Simulation summary

Compound  Symmetry  Theory  Volume [Å³/atom]  measured
CdO  Fm-3m, cubic  r2SCANh  12.9  volume = 12.95 Å³/atom (diffraction)